Computed values

FeCu<sub>4</sub>S<sub>4</sub> [#121], +2% uniaxial strain along [001] | PBEsol | volume 16.1 Å³ per atom
In<sub>3</sub>BSbPAs<sub>2</sub> [#8] | PET-MAD-S 1.6 (machine-learned potential) | volume 24.9 Å³ per atom
anti-ThCr2Si2-type La<sub>2</sub>BiO<sub>2</sub> | SevenNet-l3i5 (machine-learned potential) | volume 23.9 Å³ per atom
Hf2CoP [Amm2] | vdW-DF-cx | volume 15.7 Å³ per atom
SnSi2 [I41/amd] | PBEsol | volume 24.4 Å³ per atom
BaZn<sub>2</sub>GaSn [#107] | HSE06 | volume 24.2 Å³ per atom
InAlTe<sub>2</sub> [#62] | PBEsol | volume 30.3 Å³ per atom
Cu3Au-type PdCu<sub>3</sub> | HSE06 | volume 12.8 Å³ per atom [experiment: volume 12.56 Å³/atom (diffraction)]
BiSbSeTe<sub>2</sub> [#10], -0.75% uniaxial strain along [010] | rVV10 | volume 33.0 Å³ per atom
In<sub>2</sub>Ga<sub>2</sub>N<sub>3</sub>Sb [#160], at 4 GPa | PET-OMat-S (machine-learned potential) | volume 17.2 Å³ per atom
K<sub>2</sub>CdZrO<sub>4</sub> [#82] | r2SCAN | volume 18.6 Å³ per atom
TiNb<sub>2</sub>WN<sub>4</sub> [#156] | SCAN+rVV10 | volume 10.3 Å³ per atom